Calculated properties

Q: What does DFT (LDA) give for orthorhombic ClLiO2 in Cmcm (pressure: 3 GPa) (remark: without LO-TO splitting)?
A: The highest Γ-point phonon frequency is 826 cm⁻¹.

Task: estimate the DFT-PBEsol result for monoclinic Co2NiRu2 in P2/m (-3% equibiaxial strain in (001)) (remark: without LO-TO splitting).
Answer: highest Γ-point phonon frequency 287 cm⁻¹

Task: estimate the DFT-r2SCAN result for trigonal Al4As3In2P3 in P3m1 (remark: without LO-TO splitting).
Answer: highest Γ-point phonon frequency 458 cm⁻¹

Q: What does MACE-MPA-0 (machine-learned potential) give for tetragonal zircon bismuth vanadium tetraoxide (ε_[100] = +1.6%, uniaxial) (remark: without LO-TO splitting)?
A: The highest Γ-point phonon frequency is 856 cm⁻¹.
In the lab, unstrained BiVO4 (I41/amd) shows a highest zone-centre phonon of 858 cm⁻¹ (Raman).

Task: estimate the MACE-MPA-0 (machine-learned potential) result for rhombohedral As4Ga2In3Sb in R3m (+1% equibiaxial strain in (0001)) (remark: without LO-TO splitting).
Answer: highest Γ-point phonon frequency 233 cm⁻¹

Task: estimate the MEAM (force field) result for L12 Cu3Pt (uniaxial [110] strain of +3%, laterally clamped) (remark: without LO-TO splitting).
Answer: highest Γ-point phonon frequency 188 cm⁻¹

Q: What does DFT (LDA) give for CuAu-ordered copper aluminum selenide (remark: without LO-TO splitting)?
A: The highest Γ-point phonon frequency is 381 cm⁻¹.

Q: What does DFT-PBEsol give for AlLa3Y2 in P4/mmm (remark: without LO-TO splitting)?
A: The highest Γ-point phonon frequency is 209 cm⁻¹.